DFT results

Compound  Symmetry  Functional  Result  lab value
C8H6F8N4O8  P2_1/c  r2SCAN+rVV10  average Bader volume of C 4.7 Å^3; average Bader volume of H 4.5 Å^3; average Bader volume of O 15.5 Å^3; average Bader volume of N 8.9 Å^3; average Bader volume of F 13.6 Å^3  -
Ca2MgSb2  P21/c  r2SCAN+rVV10  hole effective mass at 12 degrees from the direction perpendicular to the ab plane 0.17 m_e; hole effective mass along b 0.83 m_e; hole effective mass at 12° from the a axis 0.94 m_e  -
Sr2Zn4InAl3  P-4m2  r²SCAN  average partial charge on strontium by Bader partitioning 1.35 e; average partial charge on zinc by Bader partitioning -0.92 e; average partial charge on indium by Bader partitioning -0.30 e; average partial charge on aluminum by Bader partitioning 0.43 e  -
C12H12CoN2O6V2  P-1  r2SCAN+rVV10  electron density-of-states effective mass 9.7 m_e; Nc at 300 K 7.5e+20 per cm³; energy offset of the next same-spin conduction band 0.04 eV; hole effective mass mh* 25 m_e; DOS effective mass m*_DOS (holes) 12 m_e; 300 K effective density of valence-band states NV 1.1e+21 per cm³  -
Ti5ZnIn4  P4/mmm  r²SCAN  reflectance at 450 nm 46 %; reflectance at 550 nm 49 %; reflectance at 633 nm 50 %; reflectance at 650 nm 50 %  -
La2Ni4Ga3  Cmce  r²SCAN  ΔEf -0.47 eV per atom  -
NbBr2F2  Immm  r2SCAN+rVV10  average partial charge on niobium by Bader partitioning 2.22 e; average partial charge on bromine by Bader partitioning -0.45 e; average partial charge on fluorine by Bader partitioning -0.66 e  -
Au6GaGe  P-1  r²SCAN  unscreened free-electron (Drude) plasma energy 6.20 eV; lowest bare plasma energy over all polarisations 6.02 eV; plasmonic figure of merit −ε′/ε″ at 633 nm 0.54; solar absorptance of an opaque sample 30 %; light transmittance τv of a 10 nm layer 19 %; hyperbolic window width 0.00 eV  -
Sr4CeHfO8  P2/m  r²SCAN  first-neighbor distance r(Hf–O) 2.05 Å; first-neighbor distance r(Ce–O) 2.21 Å; first-neighbor distance r(Sr–O) 2.49 Å  -
C10H20O2Si  P-1  r2SCAN+rVV10  first-neighbor distance r(H–O) 0.98 Å; first-neighbor distance r(H–C) 1.09 Å; first-neighbor distance r(Si–O) 1.65 Å  -
Cu6TaVS8  P-4m2  r²SCAN  energy separation ΔE to the next valence band 0.00 eV  -
C34H28CaN2O8P2  C2  r2SCAN+rVV10  band-gap shift per unit pressure -90.2 meV/GPa; theoretical derivative of the band gap with respect to ln V 1.25 eV; theoretical change in the smallest direct energy gap per unit volumetric strain 0.29 eV; modulus of hydrostatic compression 13.9 GPa  -
PbFeBrCl4  P-1  r2SCAN+U+rVV10  abs(CQ) for Br 146 MHz; highest Br NQR frequency 74.8 MHz  -
Hf5Co6Zn  Immm  r²SCAN  Zn local moment -0.05 μ_B  -
Zr10GeSb6  P-31m  r²SCAN  product of resistivity and electron mean free path along the least favourable axis 36.8 ×10⁻¹⁶ Ω m²  -
Ba2Pd4GaSn  P-3m1  r²SCAN  reflectance at 450 nm 44 %; reflectance at 550 nm 46 %; reflectance at 633 nm 47 %; reflectance at 650 nm 50 %  -
LiCd2GaS4  I-42m  r²SCAN  electron density-of-states effective mass 0.24 m_e; Nc at 300 K 2.9e+18 per cm³; gap to the next-higher conduction band 1.55 eV; hole effective mass mh* 1.1 m_e; DOS effective mass m*_DOS (holes) 2.0 m_e; 300 K effective density of valence-band states NV 7.3e+19 per cm³  -
HfZr2Ni4P4  Pm  r²SCAN  product of resistivity and electron mean free path along the least favourable axis 91.8 ×10⁻¹⁶ Ω m²  -
UAu2Si2  P4/nmm  r²SCAN  ΔEf -0.35 eV per atom  -
BaNiGa3  Cmcm  r²SCAN  first-neighbor distance r(Ni–Ga) 2.45 Å; first-neighbor distance r(Ba–Ga) 3.32 Å  -
Sc2NiCu  P4/mmm  r²SCAN  first-neighbor distance r(Sc–Ni) 2.73 Å; first-neighbor distance r(Sc–Cu) 2.80 Å  -
Ac2H2TeSe  P-3m1  HSE06  theoretical E_gap 2.90 eV  -
La2FeRuSi4  Amm2  r²SCAN  shear modulus 69.1 GPa; E 171 GPa; negative ratio of transverse to axial strain 0.24; mass per unit volume 6.04 g/cm3; modulus of hydrostatic compression 109 GPa; universal elastic anisotropy (AU) 0.18  -
FeAu4  I4/mmm  r²SCAN  saturation magnetic polarisation Js 0.45 T; spin polarisation at the Fermi level -36 %  FeAu4 (alloy, Fm-3m): saturation moment per atom = 0.52 μB (saturation magnetisation at 5 K)